{"compound": "CaMn8S16", "space_group": "P-3m1", "method": "r2SCAN+rVV10", "electrons per atom (filled shells, Mn 3d)": 5.2, "band centre from the Fermi level (filled shells, Mn 3d) [eV]": -4.07, "electrons per atom (filled shells, S 3p)": 4.6, "band centre from the Fermi level (filled shells, S 3p) [eV]": -3.72}
{"compound": "Cu(NO3)2", "space_group": "P-1", "method": "r2SCAN+rVV10", "volume [Å³/atom]": 10.4, "measured": "Cu(NO3)2 (Pmn21): volume = 12.92 Å³/atom (diffraction)"}